DFT results

We ran DFT-r2SCAN on ScIr2B2 in Fddd and found that its atomic volume is 13.8 Å3/atom.
Experimentally, NaAuTe (P63/mmc) has a volume of 25.54 Å³/atom (diffraction). When NaAuTe in Pmma is calculated with rev-vdW-DF2, the atomic volume is 29.7 Å3/atom.
When NaCl-type magnesium polonide is calculated with HSEsol, the atomic volume is 28.1 Å3/atom.
When Sr3TiTcO7 in I4mm is calculated with r2SCAN+U, the atomic volume is 13.1 Å3/atom.
When Pb2ZnF6 in Cmce is calculated with r2SCAN+rVV10, the atomic volume is 13.4 Å3/atom.
We ran DFT-PBE on Be4SiN4 in Pmma and found that its atomic volume is 7.5 Å3/atom.
We ran DFT-r2SCAN on Fe2GeSe5 in C2 and found that its atomic volume is 25.6 Å3/atom.
We ran DFT-r2SCAN on Li3SrTaO5 in P-1 and found that its atomic volume is 12.2 Å3/atom.